* Ga2In2B4AsP7 in P1, P1-type order, 32% pairs of dissimilar atoms: GGA-PBEsol (remark: doubtful: a label or description may not fit the structure that was computed) formation enthalpy -0.1 eV/atom
* Nb6Re7 in R-3m: PET-OMat-S (machine-learned potential) formation enthalpy -0.1 eV/atom
* FeZrSi in P4/nmm: optB88-vdW (remark: doubtful: it includes the strain energy of another functional's geometry) formation enthalpy -0.7 eV/atom
* HgPb5S3Te3 in P3m1: SevenNet-l3i5 (machine-learned potential) formation enthalpy -0.4 eV/atom
* MnNi2Al in P4/mmm: RPA@PBEsol (remark: doubtful: it includes the strain energy of another functional's geometry) formation enthalpy -0.4 eV/atom [observed: MnNi2Al (alloy, Pm-3m): formation enthalpy = -128 kJ/mol (high-temperature direct reaction calorimetry)]
* GaYIn in P-62m: mBEEF (remark: doubtful: it includes the strain energy of another functional's geometry) formation enthalpy -0.6 eV/atom
* Ir4CoAl5 in P4/mmm: r²SCAN (remark: doubtful: it includes the strain energy of another functional's geometry) formation enthalpy -1.0 eV/atom
* Ag3Pt5 in R-3m: HSE (remark: doubtful: it includes the strain energy of another functional's geometry) formation enthalpy -0.1 eV/atom
* HfMoPtS6 in P3m1: vdW-DF3-opt2 formation enthalpy -1.0 eV/atom
* Cr2NiB2 in Immm: vdW-DF-cx (remark: doubtful: it includes the strain energy of another functional's geometry) formation enthalpy -0.4 eV/atom
* Ti3MoCo3Al in P-6m2: vdW-DF-C09 (remark: doubtful: it includes the strain energy of another functional's geometry) formation enthalpy -0.1 eV/atom
* MgPbSSe in R-3m, R3m-type order, 12% pairs of dissimilar atoms: GGA-PBEsol formation enthalpy -0.9 eV/atom
* Cu4Ag3Pt in Pmm2: PET-OMat-S (machine-learned potential) formation enthalpy 0.0 eV/atom
* Sn6Ge7C3 in Pm: GGA-PBEsol formation enthalpy 0.4 eV/atom
* ordered Mg0.25Hg0.25Zn0.5Te in Amm2: GGA-PBEsol formation enthalpy -0.4 eV/atom
* Ag2Cu7 in P-31m: rSCAN (remark: doubtful: it includes the strain energy of another functional's geometry) formation enthalpy 0.1 eV/atom